Calculated properties

Q: What does r2SCAN give for HfTiIr4Zn2 (#119)?
A: The V/N is 14.8 Å³/atom.

Task: estimate the PBEsol result for ZrTi4 (#87).
Answer: V/N 17.8 Å³/atom

Q: What does r2SCAN give for LiAgAl2Se4 (I-4)?
A: The V/N is 24.0 Å³/atom.

Q: What does MACE-MPA-0 (machine-learned potential) give for CeAl2Ge2 (P-3m1)?
A: The V/N is 21.8 Å³/atom.

Q: What does vdW-DF3-opt2 give for TiRhAs (F-43m)?
A: The V/N is 16.8 Å³/atom.
Measurements on TiRhAs (Pnma) find a volume of 14.88 Å³/atom (diffraction).

Task: estimate the MEAM (force field) result for PtCu6 (#166).
Answer: V/N 12.1 Å³/atom

Q: What does r²SCAN+D3(BJ) give for Sc2ZrN3 (Immm)?
A: The V/N is 11.4 Å³/atom.

Q: What does PBEsol give for Sc2HfIn (#123)?
A: The V/N is 22.0 Å³/atom.

Q: What does PBEsol give for WCo (#166)?
A: The V/N is 13.1 Å³/atom.

Task: estimate the r2SCAN result for CdHgS2 (#43).
Answer: V/N 25.8 Å³/atom

Q: What does PBEsol give for Pt4Ni5 (#12)?
A: The V/N is 12.6 Å³/atom.

Task: estimate the MACE-MPA-0 (machine-learned potential) result for TiCo5Al4 (#123).
Answer: V/N 11.9 Å³/atom

Q: What does r2SCAN give for La4N2O (#166)?
A: The V/N is 21.3 Å³/atom.

Task: estimate the PBEsol result for Pt3Cu (#166).
Answer: V/N 14.2 Å³/atom

Task: estimate the SevenNet-l3i5 (machine-learned potential) result for Ca2GeS4 (Fddd).
Answer: V/N 25.4 Å³/atom

Task: estimate the r2SCAN result for SrRh2O6 (#162).
Answer: V/N 13.8 Å³/atom